With LDA+U, we obtain for LiCr2InF8 (No. 97) (+2.4% biaxial strain in the (001) plane) a magnetic moment of 0.67 μB/atom.
Calculations on SrFe3O4 (No. 167) with DFT-r2SCAN yield a magnetic moment of 0.00 μB/atom.
With LDA+SOC, we obtain for GdRu2Ge2 (No. 139) (+1% biaxial strain in the (001) plane) a magnetic moment of 1.39 μB/atom. Measurements on unstrained GdRu2Ge2 (I4/mmm) find a saturation moment per atom of 1.4 μB (in a saturating field, 2 K, vibrating-sample magnetometry).
Calculations on Nb2WCrN4 (No. 38) with DFT-PBE yield a magnetic moment of 0.19 μB/atom.
Calculations on Mg6CoNi2 (No. 3) with DFT-PBE yield a magnetic moment of 0.11 μB/atom.
Calculations on gamma′-Ni3Al with DFT-PBEsol yield a magnetic moment of 0.17 μB/atom. In experiments on it, the saturation moment per atom is 0.0575 μB (L12).
With DFT-PBE, we obtain for CoPd (C2/m) a magnetic moment of 1.10 μB/atom. When CoPd (phase not stated) is measured, the saturation moment per atom is 1.16 μB.
Calculations on Ti2MnFe (P4/mmm) with RPBE yield a magnetic moment of 0.15 μB/atom.
Calculations on KTlCr2F6 (No. 225) with DFT (LDA) yield a magnetic moment of 0.80 μB/atom.
With vdW-DF-C09, we obtain for KLaHfFeO6 (No. 216) a magnetic moment of 0.20 μB/atom.
Calculations on PrBiSe2Cl2 (No. 99) with PBE+D3(BJ) yield a magnetic moment of 0.33 μB/atom.
With DFT-PBEsol, we obtain for CrTiCN (No. 160) (-2% biaxial strain in the (0001) plane) (remark: not the ground state) a magnetic moment of 0.21 μB/atom.
With DFT (LDA), we obtain for FeNiB (No. 46) (-1.2% uniaxial strain along [010]) a magnetic moment of 0.75 μB/atom.
Calculations on Mn6Hg2CN (P4/mmm) with revPBE yield a magnetic moment of 1.91 μB/atom.
With DFT (LDA), we obtain for MgMn2S4 (No. 227) (-3% uniaxial strain along [110]) a magnetic moment of 0.57 μB/atom.
With DFT-PBEsol, we obtain for NaKNiF4 (I4mm) (-1.2% biaxial strain in the (001) plane) a magnetic moment of 0.29 μB/atom.
With DFT-r2SCAN, we obtain for Ni2Tl3O4 (No. 70) a magnetic moment of 0.09 μB/atom.
Calculations on La2NiSnO6 (No. 14) (+1.5% biaxial strain in the (001) plane) with DFT-r2SCAN yield a magnetic moment of 0.20 μB/atom.
With DFT-PBEsol, we obtain for Nb4MnC2S4 (No. 10) (+2% uniaxial strain along [100]) a magnetic moment of 0.15 μB/atom.
Calculations on pyrophanite (MnTiO3) with revTPSS yield a magnetic moment of 0.00 μB/atom.
Calculations on BaY2MnO5 (No. 71) with DFT-PBEsol yield a magnetic moment of 0.46 μB/atom.
Calculations on Pb2HfRuO6 (No. 123) (at 5 GPa) with DFT-PBEsol yield a magnetic moment of 0.13 μB/atom.
With DFT-PBEsol, we obtain for TiCoGe (P-62m) (-1.5% biaxial strain in the (0001) plane) a magnetic moment of 0.00 μB/atom.
Calculations on MnMoP2 (P-3m1) with DFT-PBEsol yield a magnetic moment of 0.35 μB/atom.